[r²SCAN] Fe2P-type BaCl2: computed band gap Eg = 5.09 eV
[r²SCAN+D4] HgIBr (space group Pc): formation energy per atom = -0.45 eV atom⁻¹
[HSEsol] KLiGeF6 (space group P-31c): net magnetization = 0.00 μB per atom
[HSE06] WCs2Cl4F2 (space group I4/mmm, #139): computed lowest direct bandgap = 1.67 eV
[GGA-PBEsol] orthorhombic LiO2, compare: mixture: V0 (PBEsol) = 8.42 A^3/atom, energy of formation ΔEf (GGA-PBEsol) = -0.978 eV atom⁻¹, largest magnetic moment on any atom in GGA-PBEsol = 0.00 μ_B; vs measured: volume = 9.61 Å³/atom (diffraction)
[r²SCAN] WRuNaO6 (space group F-43m, #216): ρ_calc = 6.09 g/cm^3, E_hull (compound itself excluded from the hull) = 60 meV/atom, crystal binding energy relative to isolated atoms = 5.37 eV atom⁻¹, electronic density of states at the Fermi level N(EF) = 0.10 per eV per atom
[HSE06] AlCuGe2N4 (space group Pc, #7): computed lowest direct bandgap = 2.46 eV
[r²SCAN] BiTlF6 (space group R-3, #148): volume per atom = 16.6 A^3/atom
[r²SCAN+rVV10] Tl6AsCl3 (space group R-3c): volume per atom = 32.2 A^3/atom
[r²SCAN] NiHf4Si4 (space group C2/m, #12): net magnetization = 0.00 μB per atom
[r²SCAN] CuZn2AlTe4 (space group I-42m): electronic contribution to the dielectric constant from r2SCAN = 8.23
[r²SCAN+U] Pr2CoTiO6 (space group P21/c) (remark: 4f levels left out): computed lowest direct bandgap = 3.00 eV
[r²SCAN] Lu3AsTe2Cl2 (space group Cmmm, #65): net magnetization = 0.00 μB per atom
[GGA-PBE] U4As3 (space group I-43d, #220): ρ_calc = 12.47 g/cm^3, E_hull (compound itself excluded from the hull) = 75 meV/atom, crystal binding energy relative to isolated atoms = 5.41 eV atom⁻¹, electronic density of states at the Fermi level N(EF) = 2.25 per eV per atom
[r²SCAN] Lu3Ga4Al5 (space group P4/mmm): formation energy per atom = -0.47 eV atom⁻¹
[r²SCAN] CoK2Se2 (space group Ibam, #72): net magnetization = 0.00 μB per atom